Lattice constant a: calculated and measured

CaGaGeH (P3m1)
- calculated, PBEsol: 4.102 Å
- calculated, r2SCAN: 4.114 Å
- calculated, PBE: 4.165 Å
- expt.: 4.151 Å (diffraction)

Mn2ZnAs2 (P-3m1)
- calculated, PBE: 3.971 Å
- calculated, vdW-DF-cx: 3.879 Å
- calculated, PBEsol: 3.792 Å
- expt.: 4.099 Å (diffraction)

YPO4 (I41/amd)
- calculated, PBEsol: 5.08 Å
- expt.: 6.888 Å (zircon)
- expt.: 6.885 Å
- expt.: 6.89 Å (xenotime, natural mineral)
- expt.: 6.86 Å (ZrSiO4 type)

face-centered cubic Kr
- calculated, r2SCAN+D3(BJ): 5.701 Å
- expt.: 5.72 Å (fcc, 58 K)
- expt.: 5.69 Å (solid, solid)

PbBi2Se4 (R-3m)
- calculated, rev-vdW-DF2: 4.219 Å
- expt.: 4.16 Å (electron diffraction)

DyMn2Ge2 (I4/mmm)
- calculated, PBEsol: 3.904 Å
- expt.: 3.992 Å (polycrystal, 300 K, powder X-ray diffraction)
- expt.: 3.98 Å (ThCr2Si2 type, powder, X-ray diffraction)

La7Ni3 (P63mc)
- calculated, PBE: 10.11 Å
- calculated, PBEsol: 9.885 Å
- expt.: 10.14 Å (diffraction)

MgEr (Pm-3m)
- calculated, PBEsol: 3.793 Å
- expt.: 3.737 Å (powder, diffraction)
- expt.: 3.748 Å (CsCl type)
- expt.: 3.756 Å (CsCl type)